Simulation summary

[PBEsol] F3 Lu1 in P-3m1, no. 164, (10-10) slab, 6.6-Å-thick slab: ionization potential = 9.00 eV
[r²SCAN] Te1 Zn1 in F-43m, no. 216, (110) slab, 13.1-Å-thick slab: ionization potential = 5.42 eV [experiment: ionisation energy = 5.75 eV ((110) face)]
[PBEsol] 2H-SiC in P63mc, (10-10) surface, 16.1 Å film, hydrogen-capped: ionization potential = 4.89 eV
[HSEsol] Ge2 Se2 Sn1 Te1 in P3m1, no. 156, (11-20) slab, 4.1-Å-thick slab: ionization potential = 5.39 eV
[HSE06@PBE] Ga3Al2As5 in Imm2, (100) surface, 6.1 Å film: ionization potential = 5.54 eV
[HSEsol] Al1 Cu2 In1 O4 in P-3m1, no. 164, (11-20) slab, 4.7-Å-thick slab: ionization potential = 5.31 eV
[PBE+D3] Bi1 Sb1 Se1 Te2 in P2/m, no. 10, two-dimensional (2D) nanosheet, layer count 1: ionization potential = 5.07 eV
[vdW-DF-cx] Pb1 S2 Sn1 in P4/mmm, no. 123, (110) slab, 5.9-Å-thick slab: ionization potential = 4.36 eV
[PBE] Mo1 O8 Ta2, two-dimensional (2D) nanosheet (remark: doubtful): ionization potential = 8.86 eV
[rSCAN] As1 Cd1 O3, two-dimensional (2D) nanosheet: ionization potential = 7.70 eV
[rSCAN] 4H-Ge in P63/mmc, no. 194, (0001) slab, H-capped slab of thickness 20.0 Å: ionization potential = 4.52 eV
[HSE06+D3(BJ)] C1 P4 Zr4 in I4/mmm, no. 139, (100) slab, 4.6-Å-thick slab: ionization potential = 4.57 eV
[HSE06@PBE] rock-salt YN, (001) slab, 7.3-Å-thick slab: ionization potential = 3.89 eV
[revPBE] Hf1 Se6 Ti1 Zr1, two-dimensional (2D) nanosheet: ionization potential = 5.25 eV
[r²SCAN] Ba3 P4 in Fdd2, no. 43, (010) slab, 13.8-Å-thick slab: ionization potential = 2.85 eV
[HSE06@PBE] CdCl2 in R-3m, sheet, 4 layers: ionization potential = 8.91 eV
[PBE] Ge1 Mn1 P2 Se6, two-dimensional (2D) nanosheet: ionization potential = 5.12 eV
[PBE] Be3 O4 Zn1 in Amm2, no. 38, (010) slab, 17.0-Å-thick slab: ionization potential = 6.54 eV
[PBEsol] Mo2 S3 Te1, two-dimensional (2D) nanosheet (remark: doubtful): ionization potential = 6.06 eV
[PBE] corundum-type In2O3 in R-3c, no. 167, (0001) slab, 4.8-Å-thick slab: ionization potential = 5.44 eV [experiment: In2O3 (Ia-3): ionisation energy = 8.15 eV]
[PW91] ecandrewsite (ZnTiO3), (0001) slab, 9.2-Å-thick slab: ionization potential = 6.50 eV
[PBE] rutile TiO2, (100) slab, 7.0-Å-thick slab: ionization potential = 7.75 eV [experiment: TiO2 (P42/mnm): ionisation energy = 7.57 eV (single crystal, (001) face, UPS work function plus XPS valence-band edge)]
[PBE+D3] LiNbO3-type ZnGeO3, (11-20) slab, 5.1-Å-thick slab: ionization potential = 6.78 eV
[rSCAN] Br3 I5 Mg4 in Cm, no. 8, two-dimensional (2D) nanosheet, 2-layer-thick film: ionization potential = 6.79 eV
[PBEsol] N2 O1 Ti2 in Cmc21, no. 36, (010) slab, 9.0-Å-thick slab: ionization potential = 4.72 eV
[PBEsol] hexagonal La2O2S, (11-20) slab, 6.0-Å-thick slab: ionization potential = 4.03 eV
[r2SCAN+D4] Be1 Cl2 in P-3m1, no. 164, two-dimensional (2D) nanosheet, layer count 1: ionization potential = 8.01 eV
[PBE] Al1 As1 In2 P2 in P3m1, no. 156, (11-20) slab, 8.3-Å-thick slab: ionization potential = 5.31 eV
[PBEsol] SiSn in P63mc, (11-20) surface, 6.3 Å film, hydrogen-capped: ionization potential = 5.04 eV
[LDA] Ga3 In1 Se4 in Cm, no. 8, two-dimensional (2D) nanosheet, 2-layer-thick film (remark: doubtful): ionization potential = 5.43 eV
[PBE] La1 O3 Y1 in P3m1, no. 156, (11-20) slab, 9.5-Å-thick slab: ionization potential = 4.10 eV
[r²SCAN] AgTaO3 in R-3c, (11-20) surface, 5.5 Å film: ionization potential = 5.71 eV